In2Ga2SeTe3 [P3m1, trigonal], neutral In-on-Ga antisite defect (In(Ga)) (next to 1 In and 3 Se), 32-atom cell by HSE06+D3(BJ) => calculated widest band gap in the vicinity of the Fermi level 0.368 eV, calculated highest occupied to lowest unoccupied eigenvalue gap 0.368 eV
In2GaAl3P6 [C2, monoclinic], neutral Al-on-In antisite defect (Al(In)) (site 1 of 2), 36-atom cell by SOGGA => calculated widest band gap in the vicinity of the Fermi level 1.403 eV, calculated highest occupied to lowest unoccupied eigenvalue gap 1.403 eV
Cd7SSe2Te4 [Cm, monoclinic], Mn on the Cd site (Mn(Cd)) (site 4 of 7), 1 in 14 by HSE06 => calculated widest band gap in the vicinity of the Fermi level 1.327 eV, calculated highest occupied to lowest unoccupied eigenvalue gap 1.327 eV, net spin magnetization integrated over the cell 5 μ_B, max. atomic spin moment ms 4.505 μ_B
stannite-type CZTSe, Ru on the Cu site (Ru(Cu)), 1 in 8 by HSE06 => calculated widest band gap in the vicinity of the Fermi level 0.211 eV, calculated highest occupied to lowest unoccupied eigenvalue gap 0.211 eV, net spin magnetization integrated over the cell 3 μ_B, max. atomic spin moment ms 2.033 μ_B [experiment: undoped Cu2ZnSnSe4 (tetragonal, I-4): band gap 1.0 eV]
2H delafossite silver aluminate by HSE06 => calculated widest band gap in the vicinity of the Fermi level 2.904 eV, calculated highest occupied to lowest unoccupied eigenvalue gap 2.904 eV [experiment: AgAlO2 (Pna21): band gap 2.8 eV (powder)]
CsLiCu2Br4 [I222] by PBEsol => calculated widest band gap in the vicinity of the Fermi level 2.312 eV, calculated highest occupied to lowest unoccupied eigenvalue gap 2.312 eV
NaBaAgSnSe4 [I-4, tetragonal], Ca on the Na site (Ca(Na)), 1 in 4 by HSE06 (remark: doubtful: a missing or small moment may come from starting with too little spin, or none) => calculated widest band gap in the vicinity of the Fermi level 1.609 eV, calculated highest occupied to lowest unoccupied eigenvalue gap 0.000 eV
Sr2ScTaO6 [C2/m, monoclinic], Ba on the Sr site (Ba(Sr)), 1 in 6 by r2SCAN => calculated widest band gap in the vicinity of the Fermi level 3.903 eV, calculated highest occupied to lowest unoccupied eigenvalue gap 3.903 eV
CdHgC4N4Se4 [P1, triclinic], Bi on the Se site (Bi(Se)), 1 in 8 by r2SCAN+rVV10 => calculated widest band gap in the vicinity of the Fermi level 1.255 eV, calculated highest occupied to lowest unoccupied eigenvalue gap 1.255 eV
BaAgBiS3 [P21/m, monoclinic], neutral missing Ag atom (V(Ag)), 24-atom cell by r2SCAN => calculated widest band gap in the vicinity of the Fermi level 1.558 eV, calculated highest occupied to lowest unoccupied eigenvalue gap 0.000 eV
CaMgAsO4F [C2/c] by revPBE0 => calculated widest band gap in the vicinity of the Fermi level 7.197 eV, calculated highest occupied to lowest unoccupied eigenvalue gap 7.197 eV
SrPb2Ti3O9 [Pm, monoclinic], neutral missing Ti atom (V(Ti)) (site 2 of 3), 30-atom cell by HSE06 => calculated widest band gap in the vicinity of the Fermi level 2.317 eV, calculated highest occupied to lowest unoccupied eigenvalue gap 2.317 eV
Cd2Zn3Se5 [Cm, monoclinic], Fe on the Zn site (Fe(Zn)) (site 1 of 2), 1 in 9 by HSEsol => calculated widest band gap in the vicinity of the Fermi level 1.733 eV, calculated highest occupied to lowest unoccupied eigenvalue gap 1.733 eV, net spin magnetization integrated over the cell 4 μ_B, max. atomic spin moment ms 3.548 μ_B
stannite Cu2CdSiTe4 [I-42m, tetragonal], W on the Cu site (W(Cu)), 10% W by r2SCAN+D3(BJ)-ATM => calculated widest band gap in the vicinity of the Fermi level 0.333 eV, calculated highest occupied to lowest unoccupied eigenvalue gap 0.000 eV
PtSSe, Cl on the Se site (Cl(Se)) in a sheet, 1 in 12 by HSE06 (remark: doubtful: a missing or small moment may come from starting with too little spin, or none) => calculated widest band gap in the vicinity of the Fermi level 1.946 eV, calculated highest occupied to lowest unoccupied eigenvalue gap 0.000 eV
W3MoSe6Te2 [Pmm2], Sb substituting for Te, 1 in 4 by optB88-vdW => calculated widest band gap in the vicinity of the Fermi level 0.585 eV, calculated highest occupied to lowest unoccupied eigenvalue gap 0.000 eV